Na2Ta4O11 (R-3c), based on the r2SCAN crystal structure by DD-r²SCANH with spin-orbit coupling => computed E_g^dir 5.85 eV; vs observed: smallest direct gap = 4.5 eV (powder, UV-vis diffuse reflectance)
potassium borohydride (KBH4) (P4_2/nmc) by PBEsol => lattice parameter a 4.636 Å, c lattice constant 6.519 Å; vs observed: a = 4.7, c = 6.598 Å (10 K, X-ray powder diffraction)
samarium aluminate (SmAlO3) (Pnma) by PBE (remark: of the electrons alone, at long wavelengths) => optical index n 2.09, n_max − n_min 0.0413
Ti5Si3 (P63/mcm) by OFR2 => C33 287 GPa, C44 98.7 GPa, C66 90.5 GPa; vs observed: C33 = 268 GPa (hexagonal Ti5Si3, 298 K), C44 = 93 GPa (hexagonal Ti5Si3, 298 K), C66 = 89.3 GPa (single crystal, rectangular parallelepiped resonance)
bismuth-I by HSE06+D3 => θ_D 161 K; vs observed: Debye temperature = 119 K (0 K)
Al2SiO4(OH)2 (Pnma) by LAK => ΔH_f -2.60 eV atom⁻¹
matlockite-type SrClF (P4/nmm) by r2SCAN => C33 75.3 GPa, C44 29.7 GPa, C66 31.5 GPa; vs observed: C33 = 76.8 GPa (ultrasonic and Brillouin scattering), C44 = 28.7 GPa (ultrasonic and Brillouin scattering), C66 = 31.5 GPa (ultrasonic and Brillouin scattering)
tetragonal barium peroxide (I4/mmm) by PBE => ε_∞ 3.53
zircon terbium vanadate by r²SCAN0 => bulk modulus B_0 149 GPa; vs observed: bulk modulus = 122 GPa (zircon, powder, 300 K, high-pressure synchrotron XRD)
LaTe3 (Cmcm) by MS2 => compressional wave velocity v_p 2.93 km s⁻¹, S-wave velocity V_S 1.72 km s⁻¹, θ_D 163 K; vs observed: Debye temperature = 180 K (from the low-temperature heat capacity, on a single crystal)
K2S (Fm-3m), on the r2SCAN+rVV10 structure by HSE06 => computed bandgap energy 3.36 eV
B2 CoAl (Pm-3m) by PBEsol => site-resolved spin magnetic moment of Co 0.00 μB
holmium cobaltite (HoCoO3) (Pnma), based on the r²SCAN + U crystal structure by DD-r²SCANH (remark: 4f levels left out) => computed bandgap energy 2.82 eV
LiCuVO4 (Imma) by r²SCANh (remark: in its own antiferromagnetic order) => net magnetization 0.00 μB/atom; vs observed: saturation moment per atom = 0.1643 μB (single crystal, in a saturating field, along c, 1.3 K, pulsed-field magnetisation)
LiSrAl3N4 (P-1) by HSEsol => lattice parameter a 5.796 Å, lattice constant b 7.418 Å, c lattice constant 9.847 Å, unit-cell parameter α 83.61 deg, lattice parameter β 76.82 deg, unit cell angle ∠(a, b) 79.58 deg
tetragonal sodium thiophosphate (P-42_1c) by r²SCAN+D4 (remark: the highest of several in any direction) => long-wavelength LO phonon frequency ω_LO 564 cm-1